SevenNet-l3i5 (machine-learned potential) run on Bi2STeH2 (P-3m1, No. 164) finished: modulus of rigidity (Hill average) = 26.37 GPa, VRH Young's modulus = 71.48 GPa, C11 = 112.3 GPa, C12 = 77.25 GPa, C13 = 58.42 GPa, C33 = 129.3 GPa
r2SCAN run on BiAu3 (I4/mmm, No. 139) (remark: doubtful: the cell is unstable against strain in DFT) finished: C11 = 107.2 GPa, C12 = 119.3 GPa, C13 = 100.2 GPa, C33 = 126.3 GPa, C44 = -15.27 GPa
optB86b-vdW run on Ba2OTe (P4/nmm, No. 129), biaxially strained by -3% in the (001) plane finished: atomic volume = 30.0 Å³/atom [measured: unstrained Ba2OTe (P4/nmm): volume = 31.49 Å³/atom (200 K, diffraction)]
r2SCAN run on AlZnBa2 (Imm2, No. 44), -2.25% equibiaxial strain in (100), other strain components zero (remark: doubtful: the k-mesh, or the interpolation on it, may be too coarse) finished: density of states within about 0.2 eV of the Fermi energy = 0.750 states/eV per atom, average vF = 3.805 10⁵ m/s, strain energy per atom = 7.665 meV atom⁻¹